DFT results

- ordered Si0.75Ge0.25SSe (P1): HSE06+D3(BJ) cell volume per atom 24 A^3/atom
- IrAsTe (Pmn2_1), ε_biax = -1% in the (100) plane: PBEsol cell volume per atom 20 A^3/atom
- BaMgAg2V2O8 (P-3): PBEsol cell volume per atom 13 A^3/atom
- ScBiO3 (Cc), ε_biax = +1.5% in the (001) plane: PBE0 cell volume per atom 14 A^3/atom; vs experiment: unstrained ScBiO3 (C2): volume = 13.73 Å³/atom (diffraction)
- ordered Al0.5Ga0.5SbO4 (P2), ε_biax = -1% in the (001) plane: r2SCAN+rVV10 cell volume per atom 10 A^3/atom
- ZrMoN2 (Pmmn): r2SCAN+D3(BJ) cell volume per atom 11 A^3/atom
- lanthanum diselenide (LaSe2) (Pma2): r2SCAN cell volume per atom 26 A^3/atom
- Ti2Se (P6_3/mmc), ε_biax = -2.4% in the (0001) plane: r2SCAN cell volume per atom 17 A^3/atom; vs experiment: unstrained Ti2Se (Pnnm): volume = 16.46 Å³/atom (diffraction)
- Lu2Ni2Ga (Immm): PBEsol+U cell volume per atom 17 A^3/atom
- V3Mo2 (R-3m): AM05 cell volume per atom 14 A^3/atom
- SrMgZn5 (I-4m2): r2SCAN+D4 cell volume per atom 18 A^3/atom
- PdAuAg (I4mm): PBEsol cell volume per atom 16 A^3/atom
- La2YAlN (P4/mmm): vdW-DF-cx cell volume per atom 25 A^3/atom
- CaInSI (R3m): rVV10 cell volume per atom 32 A^3/atom
- Au3SF2 (Immm), +0.8% strain applied along the [100] axis: vdW-DF3-opt1 cell volume per atom 17 A^3/atom
- Ba2TlIO6 (R-3): r2SCAN cell volume per atom 17 A^3/atom
- MgScCu2 (Fm-3m): revTPSS cell volume per atom 16 A^3/atom
- Cd8S6SeTe (R3m): PET-OMat-S (machine-learned potential) cell volume per atom 28 A^3/atom
- SrZn2P4 (I4/mmm): PBEsol cell volume per atom 20 A^3/atom
- AuSn (Fddd): r2SCAN cell volume per atom 23 A^3/atom; vs experiment: AuSn (P63/mmc): volume = 22.35 Å³/atom (diffraction)
- scandium oxyorthosilicate (Sc2SiO5) (I4_1/amd): PET-MAD-S 1.6 (machine-learned potential) cell volume per atom 12 A^3/atom
- NiAs-type IrSn (P6_3/mmc): r2SCAN cell volume per atom 19 A^3/atom; vs experiment: volume = 19.05 Å³/atom (diffraction)
- SrSnWO6 (P312): PBEsol cell volume per atom 14 A^3/atom
- wurtzite magnesium telluride (P6_3mc), pressurized to 2 GPa: LDA cell volume per atom 31 A^3/atom; vs experiment: MgTe (P63mc) at ambient pressure: volume = 32.42 Å³/atom (diffraction)